Computed values

DFT (PBE) predicts that ordered Sc0.625Al0.375N [P2/m] (Pm order with 46% unlike pairs) has an average volume per atom of 10 Å³ per atom. r2SCAN meta-GGA predicts that TiTaMo4 [P2/m] (+0.75% biaxial strain in the (001) plane) has an average volume per atom of 16 Å³ per atom. In the lab, unstrained BaGa2H2 (P-3m1) shows a volume of 17.40 Å³/atom (diffraction). r2SCAN meta-GGA predicts that barium gallium hydride (BaGa2H2) [P-3m1] (-3% uniaxial strain along [0001]) has an average volume per atom of 17 Å³ per atom. AM05 predicts that PtNiGeSi [P21/m] (+3% uniaxial strain along [010]) has an average volume per atom of 14 Å³ per atom. vdW-DF-C09 gives MgZnSSe [P3m1] (-0.8% uniaxial strain along [0001]) an average volume per atom of 23 Å³ per atom. DFT (PBEsol) predicts that CoTi intermetallic [Pm-3m] (remark: not the ground state) has an average volume per atom of 13 Å³ per atom. In experiments on YS (Fm-3m) at ambient pressure, the volume is 20.65 Å³/atom (diffraction). PET-OMat-S (machine-learned potential) gives NaCl-type YS (at 0.5 GPa) an average volume per atom of 21 Å³ per atom. When BeSiN2 (Pna21) is measured, the volume is 8.36 Å³/atom (diffraction). DFT (PBEsol) gives orthorhombic BeSiN2 [Pna21] an average volume per atom of 8 Å³ per atom. DFT-LDA gives BAlAsSb [P3m1] an average volume per atom of 20 Å³ per atom. r2SCAN meta-GGA gives sodium cadmium antimonide (NaCdSb) [Pnma] (+2.4% biaxial strain in the (100) plane) an average volume per atom of 28 Å³ per atom. PET-OMat-S (machine-learned potential) predicts that mercury copper phosphide (Hg2CuP) [Cmcm] (remark: doubtful: it relaxed to a cell whose proportions differ from the given one's by over 8%) has an average volume per atom of 21 Å³ per atom. rev-vdW-DF2 predicts that bismuth manganese oxide (BiMnO3) [Pm-3m] has an average volume per atom of 12 Å³ per atom. When unstrained BN (P63/mmc) is measured, the volume is 9.04 Å³/atom (diffraction). rev-vdW-DF2 gives h-BN [P63/mmc] (-3% biaxial strain in the (0001) plane) an average volume per atom of 8 Å³ per atom. PET-OMat-S (machine-learned potential) predicts that ordered Cd0.5Zn0.5S [P-4m2] (-1% uniaxial strain along [110]) has an average volume per atom of 23 Å³ per atom. DFT-LDA predicts that ordered CdSe0.2Te0.8 [I-4] has an average volume per atom of 32 Å³ per atom. PET-OMat-S (machine-learned potential) gives strontium chromium vanadium oxide (Sr2CrVO6) [P4/mmm] (remark: not the ground state) an average volume per atom of 12 Å³ per atom.